Simulation summary

* In₄Al₃P₇ (indium aluminum phosphide) (space group #44): r2SCAN shear modulus μ 41 GPa, E 104 GPa
* MgHf₂N₃ (magnesium hafnium nitride) (space group #65): r2SCAN E_form -1.77 eV/atom
* ZnGa2ZrN4 (space group I-42m): r2SCAN shear modulus μ 67 GPa, E 179 GPa
* CaZr₂O₂N₂ (space group #36): rev-vdW-DF2 ΔE vs. competing phases 7 meV/atom
* yttrium titanium oxysulfide (space group #139): r2SCAN+rVV10 net magnetic moment μ 0.00 μB per atom
* barium tellurite (space group #161): TASK calculated direct–fundamental bandgap difference (TASK) 0.00 eV
* NaSnN (sodium tin nitride) (space group #186): r2SCAN+rVV10 highest piezoelectric coupling k² for thickness-longitudinal vibration 4.1 %, maximum longitudinal piezoelectric strain coefficient 39.7 pC/N, maximum longitudinal piezoelectric stress coefficient 0.57 C/m2, largest thin-film transverse piezoelectric coefficient e31,f 1.23 C/m2, maximum longitudinal piezoelectric voltage coefficient 285.9 mV m/N, (e31,f²/ε)_max 10.2 GPa
* W2IrB6 (space group Cmcm): time-dependent r2SCAN main EELS peak energy (TDDFT) 26.4 eV
* Cu₇S₃Cl₄ (space group #119): r2SCAN V/N 18.7 A^3/atom
* pyrochlore Lu₂V₂O₇: r2SCAN+DMFT at 600 K with no U on the anions, paramagnetic, at long wavelengths DMFT refractive index n in the long-wavelength limit 2.58
* Rb₂CaSn intermetallic (space group #194): HSE06+D3 calculated electronic band gap 0.00 eV
* BeGeN₂ (space group #26): HSE06 V/N 9.1 A^3/atom
* Ag₂CdSiTe₃S (space group #8): r2SCAN+rVV10 bulk modulus B0 47 GPa
* HfV₃O₈ (hafnium vanadium oxide) (space group #29): r2SCAN+U (remark: the magnetic order is undecided) net magnetic moment μ 0.25 μB per atom
* YFe₄P₁₂ (yttrium iron phosphide) (space group #204): r2SCAN mass density 4.87 g/cc, ΔE vs. competing phases 31 meV/atom, energy of cohesion 4.27 eV/atom, electronic density of states at the Fermi level N(EF) 0.37 per eV per atom
* ScCoGe (scandium cobalt germanide) (space group #189), transition: Curie: r2SCAN magnetic disordering energy 45 meV per spin, retention of local moment size upon spin disordering 96 %, pressure change ΔP induced by magnetic disorder -0.5 GPa
* HfZr₇O₁₂S₄ (space group #4): Boltzmann equation in r2SCAN Wigner coherence term as a fraction of the total lattice thermal conductivity at room temperature (r2SCAN, Boltzmann transport) 12.40 %, lattice thermal conductivity anisotropy ratio κ_max/κ_min at room temperature (BTE, r2SCAN) 1.91, lattice thermal conductivity along the least conductive direction at room temperature (BTE, r2SCAN) 4.17 W/(m K), r2SCAN average phonon linewidth-to-frequency ratio at room temperature 1.6 %, directionally averaged lattice contribution to the thermal conductivity at room temperature (DFT, r2SCAN) 6.42 W/(m K)
* wolframite-type indium orthotantalate: r2SCAN V/N 12.1 A^3/atom; vs expt.: volume 11.98 Å³/atom (diffraction)
* Li3Ca2NbP4 (space group P-3m1): r2SCAN shear modulus μ 35 GPa, E 86 GPa
* marcasite-type RuP2 (space group Pnnm): r2SCAN E_form -0.69 eV/atom
* Li₂Ti₃Pd₂CuIn₃ (space group #119): HSEsol V/N 16.0 A^3/atom
* RhIr₄ intermetallic (space group #166): r2SCAN mass density 20.53 g/cc, ΔE vs. competing phases 9 meV/atom, energy of cohesion 6.77 eV/atom, electronic density of states at the Fermi level N(EF) 1.01 per eV per atom
* BaGe4O9 (space group P321), temperature: 300: Boltzmann equation in the hybrid HSE06 average phonon broadening relative to mode frequency at room temperature from the BTE with the HSE06 hybrid functional 1.39 %, κC/(κP + κC) at room temperature (phonon BTE, HSE06) 15.71 %
* lithium niobate-type zinc metagermanate, carriers: electrons: a model fitted to full electron-phonon transport (PBEsol, on bands fitted to HSE06's) maximum n-type power factor (direction-averaged, from a model fitted to full matrix elements) 4.2 μW/(cm K²)
* HgGa2SiAs4 (space group I-42m), (102) surface: r2SCAN IP 5.18 eV
* KYCd₂Te₄ (potassium yttrium cadmium telluride) (space group #164): r2SCAN+rVV10 V/N 35.0 A^3/atom
* Cu2NiTiO4 (space group P2/c): r2SCAN+U mass density 5.51 g/cc, ΔE vs. competing phases 9 meV/atom; vs expt.: Cu2NiTiO4 (CuFeO2 type, R-3m): density 5.48 g/cm³ (X-ray density)
* NiWO(PO₄)₂ (space group #62): r2SCAN+U wavenumber of the softest optical phonon 27 cm^-1
* cation-ordered rock-salt trilithium niobate: r2SCAN mass density 3.99 g/cc, ΔE vs. competing phases -35 meV/atom, energy of cohesion 5.44 eV/atom
* Zr2Ir (space group I4/mcm): r2SCAN average interband ε2 from 800 to 2500 nm 49.5, average 700–1350 nm optical absorption per particle volume for a small spherical nanoparticle in water 5.1 μm² per μm³, average 400–700 nm optical absorption per particle volume for a small spherical nanoparticle in water 14.0 μm² per μm³
* Sc₂TiN₃ (scandium titanium nitride) (space group #12): r2SCAN calculated electronic band gap 0.00 eV
* Be₁₂SiB₆ (space group #8): r2SCAN, for the best-conducting or the mean polarisation first plasmon energy Ep (best-conducting or mean polarisation) 2.19 eV